Calculated properties

1. (101) LuTa₃O₉ surface [#11]: r2SCAN ionisation energy 6.31 eV
2. Hf₁₄ZrWO₃₂ [#1]: r2SCAN (remark: the magnetic order is undecided) largest atomic magnetic moment 0.89 μ_B, J_s 0.04 T, energy of the lowest non-ferromagnetic order relative to the ferromagnetic state 0.0 meV per magnetic atom
3. V₃Pd [#225]: r2SCAN (remark: the magnetic order is undecided) magnetization M 0.28 μB/atom
4. BaCo₂V₂O₈ [#142]: r2SCAN+U atomic volume 12.6 Å³ per atom [measured: volume = 12.53 Å³/atom (diffraction)]